First-principles data

VGe2Sb (11-20) surface (R3m), 3.6 Å thick film / DFT-PBEsol / electron affinity 4.49 eV
CdI2-type tin diselenide, isolated sheet, 2L / DFT (LDA) / electron affinity 5.62 eV; vs experiment: SnSe2 (P-3m1): electron affinity 5.18 eV (n-type)
In3Al3SbP2As3 (10-10) surface (P31m), 18.6 Å thick film / DFT-PBEsol / electron affinity 3.96 eV
WMoSe4 (Pmma), isolated sheet, layer number N = 1 / optB88-vdW / electron affinity 3.83 eV
GeSi4 (100) surface (C2/m), 16.9 Å layer with hydrogen surface passivation / DFT-PBEsol / electron affinity 3.84 eV
CdCl2-type NiI2 (R-3m), sheet, 2 layers / rev-vdW-DF2 (remark: not the ground state) / electron affinity 5.23 eV
AlGaN2 (11-20) surface (P3m1), 4.7 Å thick film / DFT-PBEsol / electron affinity 3.91 eV
rutile magnesium fluoride (001) surface (P42/mnm), 4.6 Å thick film / DFT-PBE / electron affinity 2.00 eV
gallium arsenide (GaAs), (110) surface plane, 8.2 Å thick film / DFT-PBE / electron affinity 3.88 eV; vs experiment: electron affinity 4.07 eV (single crystal, (110) face, photoelectric threshold minus gap)
BiCuSeO (100) surface (P4/nmm), 3.9 Å thick film / hybrid DFT (HSE06) / electron affinity 3.04 eV
rhombohedral antimony selenide, isolated sheet, 3L / rev-vdW-DF2 / electron affinity 5.17 eV; vs experiment: Sb2Se3 (Pnma): electron affinity 4.15 eV
In2AlAs3 (I-4m2), (100) surface, 4.2 Å film / DFT-PBE / electron affinity 3.56 eV
Mg2OsH6 (Fm-3m), (111) surface, 11.5 Å film / DFT-PBEsol / electron affinity 1.96 eV
zirconia (ZrO2) (P42/nmc), (100) surface plane, 9.0 Å thick film / PBE0@PBE / electron affinity 1.03 eV; vs experiment: ZrO2 (phase not stated): electron affinity 2.5 eV
scandium aluminate perovskite (001) surface, 5.0 Å thick film / DFT-PBE / electron affinity 2.81 eV
LiIO3 (P63), (10-10) surface, 4.7 Å film / WC / electron affinity 2.19 eV
In2AlSb3 (11-20) surface (P3m1), 9.1 Å thick film / DFT-PBEsol / electron affinity 3.97 eV
Bi3SbS2TeSe3 (Cm), isolated sheet, 2L / r2SCAN+D3(BJ) (remark: doubtful) / electron affinity 5.54 eV
lead bromide (PbBr2) (R-3m), isolated sheet, layer number N = 1 / DFT (LDA) / electron affinity 4.63 eV
PbSiGe2 (11-20) surface (P3m1), 4.2 Å thick film / DFT-PBE / electron affinity 4.32 eV
Mo2Se3Te, isolated sheet / DFT-PBE (remark: doubtful) / electron affinity 3.64 eV
GeSiO4 (100) surface (Cmmm), 6.1 Å thick film / PW91 / electron affinity 5.18 eV
zirconium germanate (ZrGeO4) (C2/m), (100) surface plane, 5.6 Å thick film / HSE06@PBE / electron affinity 2.56 eV
Pb3SnO4 (Pmm2), isolated sheet, 2L / DFT (LDA) (remark: doubtful) / electron affinity 3.64 eV
PtSSe (C2/m), isolated sheet, layer number N = 1 / optB86b-vdW / electron affinity 4.60 eV
delta-gallium selenide (P63mc), isolated sheet, 3L / DFT (LDA) / electron affinity 4.24 eV; vs experiment: GaSe (phase not stated): electron affinity 3.35 eV
boron nitride (BN) (P-6m2), isolated sheet, layer number N = 1 / DFT (LDA) / electron affinity 1.57 eV; vs experiment: BN (cubic, F-43m): electron affinity -0.3 eV
Y2ScAlN4 (R-3m), (11-20) surface, 4.9 Å film / DFT-PBE / electron affinity 2.80 eV
GeSi2 (P3m1), (11-20) surface, 3.9 Å film, hydrogen-capped / DFT-PBEsol / electron affinity 2.95 eV
wurtzite CdTe (P63mc), (10-10) surface, 7.9 Å film / DFT-PBEsol / electron affinity 3.92 eV; vs experiment: CdTe (F-43m): electron affinity 4.28 eV
TiSnS4, (110) film, about 8 Å thick (on the ordered crystal's own axes) / hybrid DFT (HSE06) / electron affinity 5.17 eV
β-Si3N4 (P63/m), (0001) surface, 5.9 Å film / SCAN / electron affinity 3.87 eV; vs experiment: Si3N4 (amorphous): electron affinity 2.1 eV